According to r²SCAN, GePt6Si2 [Fmmm] ((001) plane strained biaxially by -0.8%) has a mean atomic volume of 16 Å^3/atom.

According to HSE, As2BaO8Si [C2/m] has a mean atomic volume of 14 Å^3/atom.

According to GGA-PBEsol, Cd2Hg3S5 [R3m] (+1.2% uniaxial strain along [1-100]) has a mean atomic volume of 25 Å^3/atom.

According to r²SCAN, BeBiPSn [Cc] has a mean atomic volume of 25 Å^3/atom.

According to HSE, ordered BeAl0.5Ga0.5SiN3 [P1] has a mean atomic volume of 9 Å^3/atom.

According to GGA-PBEsol, Ge2W [I4/mmm] has a mean atomic volume of 15 Å^3/atom.

According to MACE-MPA-0 (machine-learned potential), FeNi6Zn [P4/mmm] has a mean atomic volume of 11 Å^3/atom.

According to GGA-PBEsol, As4CaGa2Sr2 [C2/m] ((001) plane strained biaxially by -2.4%) has a mean atomic volume of 24 Å^3/atom.

According to GGA-PBEsol, Mo2O12Y5 [C2/m] ([100] axis strained uniaxially by +3%) has a mean atomic volume of 13 Å^3/atom. Measurements on unstrained Mo2O12Y5 (C2/m) find a volume of 13.10 Å³/atom (diffraction).

At the r²SCAN level, R-phase NiTi [P-3] ([0001] axis strained uniaxially by -1%) shows a mean atomic volume of 13 Å^3/atom. In experiments on unstrained NiTi (P-3), the volume is 13.66 Å³/atom (diffraction).

At the SevenNet-0 (machine-learned potential) level, La2MnP4Pd3 [P-4m2] (remark: not the ground state) shows a mean atomic volume of 18 Å^3/atom.

According to r²SCAN, TiAlMo12 [P2/m] (at 6 GPa) has a mean atomic volume of 15 Å^3/atom.

According to r2SCAN+rVV10, Ge2PbSi5 [Pmm2] (at 6 GPa) has a mean atomic volume of 21 Å^3/atom.

According to r²SCAN, P4SSc5 [I4/mmm] (at 9 GPa) has a mean atomic volume of 17 Å^3/atom.

At the LDA level, Pd3V [P6_3/mmc] (remark: doubtful) shows a mean atomic volume of 14 Å^3/atom. As measured, Pd3V (I4/mmm) has a volume of 14.34 Å³/atom (diffraction).

According to GGA-PBEsol, ordered PbHgS0.5Te1.5 [P3m1] has a mean atomic volume of 36 Å^3/atom.